Simulation summary

Crystal  Symmetry  Method  Mean atomic volume [Å3/atom]  experiment
TbFeAl₄  P2₁/m, no. 11  r²SCAN  17  -
Cu(C₄H₄N₂)(NO₃)₂·2H₂O  C2/c, no. 15  r2SCAN+rVV10  9  -
zincblende InAs  F4̄3m, no. 216  r2SCAN+rVV10  28  volume 27.79 Å³/atom (diffraction)
La₃GeI₃  I4₁32, no. 214  r2SCAN+rVV10  36  volume 35.75 Å³/atom (diffraction)